DFT results

HSE06 predicts that GeSi7 (space group P-4m2) has a computed Eg of 1.13 eV.

PBE0 predicts that Na2BiOF5 (space group I4mm, no. 107) has a computed Eg of 4.58 eV.

r2SCAN predicts that ordered CdS0.25Te0.625Se0.125 (space group P1, no. 1) has a computed Eg of 1.16 eV.

LAK gives Ti2GaO (space group R3m) a computed Eg of 0.00 eV.

r2SCAN+D3(BJ) predicts that ordered Ga0.5Al1.5NP (space group P3m1, no. 156) has a computed Eg of 0.00 eV.

HSE06 predicts that ordered Ga0.625Al0.375Sb0.5As0.5 (space group Amm2, no. 38) (uniaxially strained by +3% along [100]) has a computed Eg of 0.76 eV.

WC gives IrPd3 (space group Pm-3m) a computed Eg of 0.00 eV.

evGW0@r2SCAN predicts that GaAl2P2Sb (space group Imm2, no. 44) has a computed Eg of 1.72 eV.

r2SCAN+SOC gives Hf3As4 (space group I-43d) a computed Eg of 0.00 eV.

HSE06 gives RbPBr6 (space group C2/m, no. 12) (+1.5% (001) biaxial strain) a computed Eg of 1.57 eV.

PBEsol gives LuAgSn (space group P63mc) a computed Eg of 0.00 eV.

HSE06 gives AgCuZnSiTe4 (space group I-4, no. 82) a computed Eg of 0.95 eV.

LDA predicts that SrLa2Se2F4 (space group I4/mmm, no. 139) has a computed Eg of 1.33 eV.

rev-vdW-DF2 predicts that ZrAgCuSn (space group F-43m, no. 216) has a computed Eg of 0.00 eV.

HSE12 predicts that InScAl3N5 (space group R3m) (-1.2% uniaxial strain along [0001]) has a computed Eg of 3.26 eV.

B1WC predicts that c-boron phosphide (uniaxially strained by +2% along [110]) has a computed Eg of 1.83 eV. In experiments on unstrained BP (zinc blende, F-43m), the band gap is 2.0 eV.

HSE06 predicts that In4AlGaP2As4 (space group Cm, no. 8) has a computed Eg of 0.96 eV.

RS-DDH gives HfZr2TiO8 (space group P-42m) (-1% biaxial strain in the (100) plane) a computed Eg of 5.40 eV.

r2SCAN gives SrHgO2 (space group P63/mmc) (on the lattice of CaHgO2) (remark: doubtful: two programs disagree under PBEsol) a computed Eg of 2.90 eV.

HSE06 predicts that HfRuCoZn (space group F-43m, no. 216) has a computed Eg of 0.00 eV.

WC gives RbScO2 (space group P63/mmc) (-1% uniaxial strain along [1-100]) a computed Eg of 3.37 eV.

PBEsol predicts that Ba3SiO (space group Imma) (at 3 GPa) has a computed Eg of 0.00 eV. Measurements on Ba3SiO (orthorhombic inverse perovskite, Pnma) at ambient pressure find a band gap of 0.62 eV (ceramic, 300 K, diffuse reflectance).

GLLB-SC gives BaSr2Bi2 (space group P-3m1) a computed Eg of 1.26 eV.

HISS gives 1T-platinum disulfide ((10-10)-plane biaxial strain: +3%, cell clamped out of plane) a computed Eg of 1.77 eV. Experiment gives unstrained PtS2 (P-3m1) a band gap of 0.95 eV.